Relaxed structures from a DFT study of interstitial Co in TiO2 (I41/amd)

They can include metastable forms and reference structures, such as a clean host or a free molecule. Learned potentials proposed many of the starting structures, and made any amorphous part.

A periodic cell (CoO48Ti24, charge +5), relaxed in DD-RSH-CAM with forces of up to 0.16 eV/Å left:
73
Lattice="0 0 9.58 -7.5551 7.5551 0 -9.4438 -1.8888 4.79" pbc="T T T"
Ti -3.703 2.856 1.192
Ti -7.363 6.711 1.155
O -9.442 6.274 1.376
O -5.617 2.844 1.599
O -7.608 2.741 3.08
O -11.279 6.69 3.078
O -7.61 6.674 3.07
O -3.786 2.844 3.165
Ti -5.705 -0.926 3.6
Ti -5.634 2.806 3.599
Ti -9.413 2.713 3.658
Ti -9.479 6.72 3.658
O -9.448 0.898 3.995
O -5.664 0.939 4.011
O -1.884 0.98 3.996
O -13.133 4.722 4.016
O -9.44 4.718 3.981
O -5.748 4.713 4.014
O -5.621 -0.957 5.548
O -13.135 2.848 5.537
O -9.429 2.805 5.504
O -5.722 2.837 5.548
O -9.471 6.628 5.505
O -9.494 -0.951 5.572
Ti -9.444 4.715 5.77
Ti -13.18 4.74 5.926
Ti -5.706 4.693 5.924
Ti -9.414 0.907 6.009
Ti -5.667 0.939 5.988
Ti -1.919 0.969 6.005
O -7.557 0.9 6.4
O -11.316 0.957 6.419
O -3.778 0.992 6.401
O -15.053 4.705 6.353
O -11.19 4.726 6.543
O -7.703 4.711 6.545
O -5.668 0.933 7.935
O -1.899 0.875 7.94
O -9.435 0.993 7.941
O -13.302 4.718 7.949
O -5.587 4.718 7.947
Ti -11.321 0.981 8.345
Ti -7.544 0.925 8.351
Ti -3.791 0.955 8.35
Ti -15.207 4.733 8.407
Ti -11.568 4.748 8.373
Ti -7.32 4.686 8.373
O -9.446 4.715 8.719
O -7.583 -0.956 8.807
O -11.429 2.848 8.809
O -7.446 2.828 8.813
O -3.749 2.834 8.805
O -11.44 6.605 8.814
O -7.459 6.586 8.811
O -15.207 4.698 10.328
Co -9.445 4.717 10.333
O -11.287 0.942 10.36
O -7.599 0.919 10.354
O -3.738 0.963 10.355
O -11.27 4.725 10.398
O -7.62 4.71 10.396
Ti -11.527 2.724 10.733
Ti -7.631 -0.978 10.769
Ti -7.361 2.692 10.757
Ti -11.53 6.744 10.756
O -9.446 3.161 10.959
O -13.28 2.843 11.142
O -9.464 -0.955 11.21
O -5.719 -0.959 11.178
O -11.279 2.757 12.65
O -7.547 -0.972 12.745
Ti -9.46 -0.992 13.136
Ti -13.126 2.812 13.2

A periodic cell (CoO48Ti24, charge +5), relaxed in DD-RSH-CAM with forces of up to 0.23 eV/Å left:
73
Lattice="0 0 9.58 -7.5551 7.5551 0 -9.4438 -1.8888 4.79" pbc="T T T"
Ti -3.724 2.87 1.187
Ti -7.419 6.746 1.164
O -9.435 6.463 1.447
O -5.625 2.858 1.6
O -7.571 2.726 3.102
O -11.315 6.702 3.1
O -7.586 6.682 3.088
O -3.772 2.868 3.156
Ti -5.708 -0.927 3.59
Ti -9.403 2.697 3.584
Ti -5.631 2.805 3.587
Ti -9.485 6.736 3.586
O -9.443 4.716 3.908
O -9.456 0.895 3.964
O -5.662 0.938 4.009
O -1.876 0.983 3.964
O -13.141 4.725 4.015
O -5.74 4.708 4.015
O -5.641 -0.957 5.55
O -9.446 -0.926 5.545
O -13.141 2.849 5.534
O -9.43 2.818 5.461
O -5.706 2.838 5.55
O -9.468 6.62 5.463
Ti -9.444 4.716 5.722
Ti -13.23 4.744 5.917
Ti -5.663 4.69 5.917
Ti -9.413 0.939 5.985
Ti -5.668 0.941 5.977
Ti -1.92 0.937 5.987
O -7.554 0.927 6.394
O -11.313 0.955 6.402
O -3.781 0.965 6.397
O -15.073 4.703 6.351
O -11.166 4.729 6.569
O -7.727 4.708 6.569
O -5.667 0.934 7.937
O -1.901 0.87 7.925
O -9.431 0.996 7.924
O -13.303 4.713 7.947
O -5.582 4.726 7.944
Ti -7.545 0.912 8.341
Ti -11.313 0.971 8.322
Ti -3.789 0.966 8.34
Ti -15.215 4.728 8.4
Ti -11.59 4.745 8.377
Ti -7.294 4.69 8.381
O -9.43 4.718 8.717
O -7.58 -0.957 8.792
O -3.752 2.835 8.791
O -11.353 2.876 8.819
O -7.499 2.852 8.821
O -11.387 6.581 8.827
O -7.531 6.56 8.818
O -11.329 0.915 10.337
O -7.557 0.902 10.337
O -3.781 0.98 10.342
O -15.199 4.695 10.324
O -11.272 4.722 10.497
O -7.633 4.712 10.481
Co -9.472 4.719 10.606
Ti -11.477 2.681 10.745
Ti -7.614 -0.991 10.762
Ti -3.948 -0.783 10.773
Ti -7.397 2.667 10.768
O -9.425 2.974 11.029
O -13.26 2.838 11.135
O -9.465 -0.954 11.19
O -5.714 -0.965 11.177
O -7.562 -0.995 12.736
O -11.301 2.746 12.663
Ti -9.466 -0.979 13.113
Ti -13.118 2.814 13.191

A periodic cell (CoO48Ti24, charge +3, net moment 2 μB), relaxed in DD-RSH-CAM with forces of up to 0.12 eV/Å left:
73
Lattice="0 0 9.58 -7.5551 7.5551 0 -9.4438 -1.8888 4.79" pbc="T T T"
Ti -3.736 2.869 1.188
Ti -7.43 6.719 1.188
O -9.437 6.452 1.51
O -5.642 2.842 1.609
O -7.569 2.755 3.126
O -11.317 6.676 3.125
O -7.559 6.666 3.12
O -3.782 2.834 3.155
Ti -5.687 -0.938 3.602
Ti -9.431 2.738 3.585
Ti -5.651 2.82 3.601
Ti -9.457 6.692 3.585
O -9.447 0.918 3.984
O -5.662 0.94 4.017
O -1.881 0.959 3.984
O -13.172 4.721 4.011
O -9.439 4.716 3.982
O -5.705 4.714 4.013
O -13.191 2.847 5.543
O -9.44 2.817 5.497
O -9.459 6.614 5.498
O -5.647 -0.955 5.553
O -9.458 -0.929 5.564
O -5.697 2.837 5.553
Ti -9.44 4.713 5.81
Ti -9.424 0.945 5.991
Ti -5.667 0.941 5.979
Ti -1.907 0.925 5.991
Ti -13.198 4.734 5.958
Ti -5.694 4.702 5.961
O -7.557 0.932 6.399
O -11.325 0.968 6.407
O -3.777 0.958 6.399
O -15.076 4.714 6.379
O -11.242 4.724 6.461
O -7.648 4.715 6.463
O -5.665 0.934 7.933
O -1.894 0.89 7.935
O -9.438 0.978 7.935
O -13.235 4.716 7.933
O -5.655 4.719 7.935
Ti -11.332 0.97 8.344
Ti -3.787 0.951 8.35
Ti -11.404 4.736 8.342
Ti -7.547 0.931 8.353
Ti -15.129 4.72 8.391
O -9.441 4.716 8.405
Ti -7.494 4.697 8.356
O -7.552 -0.953 8.803
O -11.403 2.83 8.829
O -7.47 2.821 8.823
O -3.776 2.832 8.802
O -11.409 6.611 8.829
O -7.479 6.606 8.824
O -15.15 4.702 10.334
O -11.321 0.914 10.352
O -7.575 0.915 10.352
O -3.763 0.973 10.353
O -11.277 4.719 10.413
Co -9.474 4.718 10.385
O -7.627 4.716 10.406
Ti -7.598 -0.984 10.765
Ti -11.466 2.697 10.771
Ti -7.428 2.704 10.772
Ti -11.468 6.749 10.776
O -9.442 2.985 11.092
O -9.453 -0.968 11.198
O -5.693 -0.95 11.187
O -13.259 2.831 11.168
O -7.549 -0.96 12.735
O -11.329 2.761 12.699
Ti -9.446 -0.984 13.136
Ti -13.208 2.826 13.183

A periodic cell (CoO48Ti24, charge +3, net moment 4 μB), relaxed in DD-RSH-CAM with forces of up to 0.15 eV/Å left:
73
Lattice="0 0 9.58 -7.5551 7.5551 0 -9.4438 -1.8888 4.79" pbc="T T T"
Ti -3.725 2.858 1.188
Ti -7.392 6.718 1.182
O -9.439 6.419 1.507
O -5.623 2.814 1.612
O -7.568 2.759 3.116
O -11.32 6.668 3.114
O -7.558 6.663 3.108
O -3.777 2.835 3.159
Ti -5.689 -0.938 3.603
Ti -9.432 2.738 3.584
Ti -5.648 2.817 3.602
Ti -9.46 6.696 3.586
O -9.452 0.92 3.981
O -5.662 0.939 4.021
O -1.878 0.958 3.98
O -13.171 4.72 4.011
O -9.44 4.717 3.981
O -5.708 4.713 4.012
O -13.187 2.842 5.544
O -9.44 2.819 5.495
O -9.462 6.617 5.495
O -5.636 -0.954 5.552
O -9.457 -0.928 5.565
O -5.709 2.834 5.552
Ti -9.443 4.715 5.809
Ti -9.421 0.947 5.99
Ti -5.667 0.94 5.982
Ti -1.912 0.931 5.989
Ti -13.18 4.735 5.959
Ti -5.71 4.7 5.96
O -7.556 0.928 6.401
O -11.32 0.963 6.409
O -3.78 0.963 6.401
O -15.054 4.738 6.378
O -11.235 4.723 6.471
O -7.656 4.716 6.472
O -5.667 0.934 7.936
O -1.898 0.892 7.932
O -9.435 0.978 7.932
O -13.237 4.71 7.935
O -5.652 4.723 7.933
Ti -11.328 0.971 8.348
Ti -7.547 0.929 8.355
Ti -3.788 0.95 8.353
Ti -15.129 4.72 8.393
Ti -11.415 4.735 8.365
O -9.442 4.716 8.442
Ti -7.476 4.697 8.371
O -7.555 -0.955 8.807
O -11.398 2.824 8.82
O -7.474 2.815 8.821
O -3.773 2.833 8.805
O -11.41 6.617 8.82
O -7.488 6.611 8.823
O -15.157 4.703 10.334
O -11.325 0.92 10.354
O -7.584 0.918 10.353
O -3.756 0.962 10.354
O -11.378 4.719 10.394
Co -9.446 4.72 10.39
O -7.513 4.716 10.394
Ti -7.61 -0.979 10.767
Ti -11.5 2.717 10.76
Ti -7.393 2.706 10.768
Ti -11.5 6.729 10.766
O -9.447 3.019 11.089
O -9.459 -0.963 11.199
O -5.714 -0.93 11.19
O -13.28 2.81 11.166
O -7.557 -0.963 12.74
O -11.33 2.768 12.687
Ti -9.451 -0.982 13.138
Ti -13.206 2.823 13.183
